Within MACE-MPA-0 (machine-learned potential), 2H-InCuO2 (space group P6_3/mmc) (ε_biax = -3.6% in the (0001) plane) is found to have an average volume per atom of 13.7 Å³ per atom. Measurements on unstrained InCuO2 (R-3m) find a volume of 13.60 Å³/atom (diffraction).
ordered Sn0.5Ge0.1Si0.4 (space group R3m) was studied in GFN1-xTB (tight binding), where its average volume per atom equals 27.7 Å³ per atom.